At the DFT-PBEsol level, InAl2PAs2 [P3m1, trigonal] (-0.75% uniaxial strain along [1-100]) shows a lattice constant a of 4.038 Å, a cell length c of 9.983 Å, a mass density of 4.098 g cm⁻³, an average nearest-neighbor distance of 2.442 Å, a distance from phosphorus to the closest atom in its first coordination shell of 2.375 Å and a maximum first-shell P–neighbour separation r_max of 2.443 Å.
At the DFT-PBEsol level, Au [Fm-3m] (at 6 GPa) shows a lattice constant a of 4.038 Å, a mass density of 19.87 g cm⁻³, an average nearest-neighbor distance of 2.855 Å, a distance from gold to the closest atom in its first coordination shell of 2.855 Å, a maximum first-shell Au–neighbour separation r_max of 2.855 Å and a relative change in volume ΔV/V_0 of -3.043 %. Measurements on Au (fc cubic, Fm-3m) at ambient pressure find a density of 19.3 g/cm³ (293 K). Measurements on Au (fcc, Fm-3m) at ambient pressure find a = 4.078 Å (298 K).
According to DFT-PBEsol, rhombohedral perovskite LAO has a lattice constant a of 5.359 Å, a cell length c of 13.06 Å, a mass density of 6.559 g cm⁻³, an average nearest-neighbor distance of 2.018 Å, a distance from aluminum to the closest atom in its first coordination shell of 1.902 Å and a maximum first-shell Al–neighbour separation r_max of 1.902 Å. As measured, LaAlO3 (R-3c) has a = 3.792 Å (pseudocubic perovskite, single crystal, pseudocubic cell) and a density of 6.51 g/cm³ (pseudocubic perovskite, single crystal, 298 K).
At the DFT-PBEsol level, wurtzite zinc sulphide [P6_3mc, hexagonal] shows a lattice constant a of 3.784 Å, a cell length c of 6.211 Å, a mass density of 4.203 g cm⁻³ and an average nearest-neighbor distance of 2.320 Å. In the lab, it shows a = 3.82, c = 6.26 Å (wurtzite 2H, synthetic) and a density of 4.09 g/cm³ (wurtzite 2H, X-ray density).
According to DFT-PBEsol, AlBPSb [P3m1, trigonal] (+2.4% uniaxial strain along [0001]) has a lattice constant a of 3.737 Å, a cell length c of 6.486 Å, a mass density of 4.034 g cm⁻³, an average nearest-neighbor distance of 2.167 Å, a distance from boron to the closest atom in its first coordination shell of 2.007 Å and a maximum first-shell B–neighbour separation r_max of 2.007 Å.
At the DFT-PBEsol level, cadmium selenide (CdSe) [Cmc2_1, orthorhombic] shows a lattice constant a of 4.310 Å, a b lattice parameter of 7.459 Å, a cell length c of 7.031 Å, a mass density of 5.624 g cm⁻³, an average nearest-neighbor distance of 2.636 Å and a mean separation ⟨d⟩ between cadmium and its 4 closest neighbors of 2.638 Å. In the lab, CdSe (P63mc) shows a density of 5.74 g/cm³ (300 K).
At the DFT-PBEsol level, AlBNP [P3m1, trigonal] shows a lattice constant a of 3.155 Å, a cell length c of 5.304 Å, a mass density of 3.007 g cm⁻³, an average nearest-neighbor distance of 1.766 Å, a distance from boron to the closest atom in its first coordination shell of 1.594 Å and a maximum first-shell B–neighbour separation r_max of 1.594 Å.
According to DFT-PBEsol, calcium carbide (CaC2) [I4/mmm, tetragonal] (at 5 GPa) has a lattice constant a of 3.715 Å, a cell length c of 6.257 Å, a mass density of 2.466 g cm⁻³, an average nearest-neighbor distance of 1.672 Å, a distance from carbon to the closest atom in its first coordination shell of 1.259 Å and a maximum first-shell C–neighbour separation r_max of 1.259 Å. Measurements on CaC2 (CaC2 I, tI6, I4/mmm) at ambient pressure find a = 3.88, c = 6.37 Å. Measurements on CaC2 (I4/mmm) at ambient pressure find a density of 2210 kg/m³ (293 K).
At the DFT-PBEsol level, c-boron phosphide (-3% biaxial strain in the (111) plane) shows a lattice constant a of 4.443 Å, a mass density of 3.167 g cm⁻³, an average nearest-neighbor distance of 1.915 Å, a distance from phosphorus to the closest atom in its first coordination shell of 1.915 Å, a maximum first-shell P–neighbour separation r_max of 1.952 Å and a strain component in the direction normal to (111) of 0.697 %. As measured, unstrained BP (sphalerite, F-43m) has a density of 2.97 g/cm³ (theoretical (X-ray) density). As measured, unstrained BP (zinc blende, F-43m) has a = 4.538 Å (single crystal, 100 K, single-crystal XRD).
At the DFT-PBEsol level, omega-phase titanium (at 12 GPa) shows a lattice constant a of 4.381 Å, a cell length c of 2.727 Å, a mass density of 5.261 g cm⁻³, an average nearest-neighbor distance of 2.595 Å, a distance from titanium to the closest atom in its first coordination shell of 2.529 Å and a maximum first-shell Ti–neighbour separation r_max of 2.874 Å. In the lab, Ti (P63/mmc) at ambient pressure shows a density of 4.5 g/cm³ (wire). In the lab, Ti (omega, P6/mmm) shows a = 4.614, c = 2.832 Å (polycrystal, metastable phase retained after 11 GPa shock, high purity, neutron diffraction).
According to DFT-PBEsol, LiPt [P-6m2, hexagonal] has a lattice constant a of 2.721 Å, a cell length c of 4.193 Å, a mass density of 12.47 g cm⁻³ and an average nearest-neighbor distance of 2.620 Å. Experiment gives it a = 2.728, c = 4.226 Å (diffraction).
According to DFT-PBEsol, lithium borocarbide (LiBC) [P6_3/mmc, hexagonal] (+1% uniaxial strain along [1-100]) has a lattice constant a of 2.759 Å, a cell length c of 6.944 Å, a mass density of 2.172 g cm⁻³, an average nearest-neighbor distance of 1.839 Å, a distance from boron to the closest atom in its first coordination shell of 1.584 Å and a maximum first-shell B–neighbour separation r_max of 1.596 Å. In experiments on unstrained LiBC (hexagonal layered, P63/mmc), a = 2.75, c = 7.05 Å (powder, laboratory X-ray diffraction).
At the DFT-PBEsol level, zircon-type hafnium silicate (at 6 GPa) shows a lattice constant a of 6.520 Å, a cell length c of 5.930 Å, a mass density of 7.130 g cm⁻³, an average nearest-neighbor distance of 1.699 Å, a distance from silicon to the closest atom in its first coordination shell of 1.621 Å and a maximum first-shell Si–neighbour separation r_max of 1.621 Å. When HfSiO4 (hafnon, zircon type, I41/amd) at ambient pressure is measured, the density is 7 g/cm³. When HfSiO4 (zircon-type tetragonal, I41/amd) is measured, a = 6.572, c = 5.963 Å (earlier structure determination).
At the DFT-PBEsol level, zinc-blende indium antimonide shows a lattice constant a of 6.521 Å, a mass density of 5.666 g cm⁻³, an average nearest-neighbor distance of 2.824 Å and a min. NN distance for In of 2.824 Å. As measured, it has a = 6.48 Å (cubic) and a density of 5774 kg/m³ (zincblende, 300 K).
At the DFT-PBEsol level, ScInN2 [P-4m2, tetragonal] (-1% biaxial strain in the (001) plane) shows a lattice constant a of 3.459 Å, a cell length c of 4.904 Å, a mass density of 5.314 g cm⁻³, an average nearest-neighbor distance of 2.102 Å, a distance from indium to the closest atom in its first coordination shell of 2.157 Å and a maximum first-shell In–neighbour separation r_max of 2.157 Å.
According to DFT-PBEsol, Ba [Im-3m] (at 3 GPa) has a lattice constant a of 4.514 Å, a mass density of 4.960 g cm⁻³, an average nearest-neighbor distance of 3.909 Å, a distance from barium to the closest atom in its first coordination shell of 3.909 Å, a maximum first-shell Ba–neighbour separation r_max of 3.909 Å and a relative change in volume ΔV/V_0 of -20.80 %. As measured, Ba (Im-3m) at ambient pressure has a density of 3.59 g/cm³. As measured, Ba (bcc, Im-3m) at ambient pressure has a = 5.01 Å (298 K).